Computed values

With DFT-r2SCAN, we obtain for GeBiSbTe4 in C2/m (-2.4% biaxial strain in the (001) plane) (remark: doubtful: the average over energy may be far from the value at the Fermi level itself, and can even change the other way) a density of states within about 0.4 eV of the Fermi level of 0.420 states/eV per atom.

With DFT-PBE, we obtain for TiIr3O8 in Cmmm (-2% axial strain in the [001] direction) (remark: doubtful: the average over energy may be far from the value at the Fermi level itself, and can even change the other way) a density of states within about 0.4 eV of the Fermi level of 0.410 states/eV per atom.

Calculations on ZrCo6Ge6 in P6/mmm (+1.6% equibiaxial strain in (11-20), other strain components zero) with WC yield a density of states within about 0.4 eV of the Fermi level of 0.822 states/eV per atom, an energy relative to the unstrained cell of 9.413 meV/atom and a mean in-plane stress, positive in tension of 6.793 GPa.

With r²SCAN+rVV10, we obtain for NaFe4Sb12 in Im-3 a density of states within about 0.4 eV of the Fermi level of 0.386 states/eV per atom, a spin polarisation near the Fermi level of -76.10 % and a largest spin moment on one atom of 1.120 μB. As measured, it has an ordered moment of 0.25 μB (for Fe).

Calculations on Cu2SSe in P3m1 (-2.25% biaxial strain in the (0001) plane) with DFT-r2SCAN yield a density of states within about 0.4 eV of the Fermi level of 0.316 states/eV per atom.

Calculations on Pd3Ni4Ge4Si in I4mm (+1% biaxial strain in the (001) plane) with DFT-r2SCAN yield a density of states within about 0.4 eV of the Fermi level of 0.395 states/eV per atom, an energy relative to the unstrained cell of 1.705 meV/atom and a mean in-plane stress, positive in tension of 2.079 GPa.

With PW91, we obtain for TiMoN in C2/c a density of states within about 0.4 eV of the Fermi level of 0.583 states/eV per atom.

With DFT-PBEsol, we obtain for HfZr2N3 in I4/mmm a density of states within about 0.4 eV of the Fermi level of 0.302 states/eV per atom and an energy relative to the Cmcm order of -1.710 meV/atom.

With PW91, we obtain for TiVGa5 in Pmc21 (-1% biaxial strain in the (010) plane) a density of states within about 0.4 eV of the Fermi level of 0.493 states/eV per atom.

Calculations on Hf5ZrN6 in P-6m2 ((0001) biaxial strain, ε = -3%) with DFT-r2SCAN yield a density of states within about 0.4 eV of the Fermi level of 0.264 states/eV per atom and a mean in-plane stress, positive in tension of -21.45 GPa.

Calculations on Nb5N6 in P6_3/mcm with LAK yield a density of states within about 0.4 eV of the Fermi level of 0.312 states/eV per atom.

With DFT (LDA), we obtain for In2PI in P3m1 ((0001) biaxial strain, ε = -0.8%) a density of states within about 0.4 eV of the Fermi level of 0.204 states/eV per atom.